DFT results

Zn₂SiO₄ [I-42m]
functional: HSE06
calculated Eg: 4.62 eV
experiment: Zn2SiO4 (willemite, R-3): band gap = 5.4 eV

NbVN [P31m]
functional: r²SCAN
phonon-induced electrical resistivity parallel to the basal plane at 300 K: 43.53 μΩ-cm
ρph(300 K) along c: 34.49 μΩ-cm
electron-phonon interaction constant lambda: 0.419
electron mean free path (EMFP) at 300 K: 4.277 nm

B3NP2 [Imm2], +2.4% uniaxial strain along [001]
functional: GGA-PBEsol
energy relative to the unstrained structure: 6.415 meV/atom
stress along the uniaxial loading direction (positive for tension): 9.152 GPa

NiCo₂Au₃O₆ [C2/m]
functional: HISS
remark: not the ground state
calculated Eg: 0.00 eV

Cu2MnZrS4 [Fmm2]
functional: PBEsol+U
total magnetic moment per atom: 0.00 μB per atom

PtIrRuV [Pmmm]
functional: GGA-PBEsol
bulk modulus B: 322 GPa

Rh₂MoW [Cmmm]
functional: MS2
formation energy from the elements: -0.19 eV/atom

SnPt₅ [C2/m]
functional: GGA-PBEsol
volume per atom: 15.7 Å^3/atom

Bi₂Ag₃K₃ [R-3m]
functional: GGA-PBEsol
lowest ω_opt(Γ) (< 0 if imaginary): 48.73 cm-1

Cu₇Si [Fm-3m], -0.5% uniaxial deformation along [110]
functional: r2SCAN+rVV10
volume per atom: 11.4 Å^3/atom

NaO₃ [P2₁]
functional: optB88-vdW
volume per atom: 13.4 Å^3/atom
experiment: NaO3 (Imm2): volume = 13.33 Å³/atom (diffraction)

Sb₄S₅Te [C2/m]
functional: HSE06
density of states N(E) averaged over approximately EF ± 0.2 eV: 0.036 states/eV per atom

SnRh [P6₃/mmc], at the lattice parameters of RhBi
functional: GGA-PBEsol
average nearest-neighbor distance: 2.761 Å
average distance from the Sn site to its 6 nearest neighbors: 2.761 Å

WNb3Si3Ge [Pm]
functional: GGA-PBEsol
electrical resistivity at 300 K: 29.7 μΩ-cm

Co₄Fe₃Ge [P4/mmm]
functional: rev-vdW-DF2
density of states N(E) averaged over approximately EF ± 0.2 eV: 0.840 states/eV per atom
spin polarisation near the Fermi level: -56.23 %
largest local magnetic moment (spin contribution): 2.784 Bohr magnetons

LuSbO₄ [I4₁/a]
functional: vdW-DF2
lowest ω_opt(Γ) (< 0 if imaginary): 80.41 cm-1

AlGe₂Sb [I-42d]
functional: MS1
volume per atom: 26.5 Å^3/atom

ZnTi₄C₂Sb [P-6m2]
functional: HSE06
calculated Eg: 0.00 eV

D022 Al₃Ta, -1.5% (100) biaxial strain, out-of-plane dimension fixed
functional: EAM (force field)
energy relative to the unstrained structure: 5.085 meV/atom
average in-plane normal stress (+ tensile, − compressive): -3.363 GPa

AlNaSe₂ [R-3m]
functional: MS-B86bl
electron effective mass m*: 0.38 mₑ

WOBr3 [C2/m], -1% uniaxial strain along [100]
functional: r2SCAN+rVV10
lowest ω_opt(Γ) (< 0 if imaginary): 35.81 cm-1

wolframite-type ScTaO4 [P2/c]
functional: HSE06
calculated minimum direct band gap: 5.837 eV

Al₂LuSi₂ [P-3m1]
functional: GGA-PBEsol
remark: without LO-TO splitting
top zone-centre optical mode: 383 cm-1

fluorite-type LaH₂, (110) in-plane biaxial strain of +3%
functional: r2SCAN+D4
density of states N(E) averaged over approximately EF ± 0.2 eV: 0.315 states/eV per atom
average band velocity magnitude at EF: 5.208 10⁵ m/s
direction-averaged Drude plasma frequency: 3.891 eV
ρ × λ (directional average): 17.67 10⁻¹⁶ Ω m²
energy relative to the unstrained structure: 11.47 meV/atom
average in-plane normal stress (+ tensile, − compressive): 3.918 GPa
experiment: LaH2 (Fm-3m): plasma energy = 3.88 eV (film, ellipsometry)